Simulation summary

Ti8VSi2 (C2/m) was studied in r²SCAN, where its cell volume per atom equals 16 Å³/atom.
Within r2SCAN+U+rVV10, K2MnBr4Cl2 (I4/mmm) is found to have a cell volume per atom of 28 Å³/atom.
Within r2SCAN+rVV10, SrCaZnBi2 (Cmc21) is found to have a cell volume per atom of 31 Å³/atom.
Within r2SCAN+U, TlTi2F7 (Cmmm) is found to have a cell volume per atom of 14 Å³/atom.
Sc2RuPd (P4/mmm) was studied in r²SCAN, where its cell volume per atom equals 17 Å³/atom.
BiAsN (C2/m) was studied in r2SCAN+rVV10, where its cell volume per atom equals 28 Å³/atom.
Within r²SCAN, BaAu2Ga5 (C2/m) is found to have a cell volume per atom of 21 Å³/atom.
WFe4Zn (F-43m) was studied in r²SCAN, where its cell volume per atom equals 12 Å³/atom.
When C4H7K3O12P2 (P-1) is measured, the volume is 12.42 Å³/atom (diffraction). C4H7K3O12P2 (P-1) was studied in r2SCAN+rVV10, where its cell volume per atom equals 12 Å³/atom.
Measurements on BaSn (Cmcm) find a volume of 38.53 Å³/atom (diffraction). Within r²SCAN, BaSn (I41/amd) is found to have a cell volume per atom of 40 Å³/atom.
Within r2SCAN+U, Li4MgMnO6 (C2) is found to have a cell volume per atom of 8 Å³/atom.
Within r²SCAN, YIrH6 (R-3m) is found to have a cell volume per atom of 8 Å³/atom.
RuRh5Ga6 (Immm) was studied in r²SCAN, where its cell volume per atom equals 13 Å³/atom.
Within r2SCAN+U, MgSc2VO6 (P1) is found to have a cell volume per atom of 11 Å³/atom.
Within r2SCAN+U, GdCrIrO6 (P-31c) is found to have a cell volume per atom of 12 Å³/atom.
Rb3MnF5 (I4/mcm) was studied in r2SCAN+U, where its cell volume per atom equals 20 Å³/atom.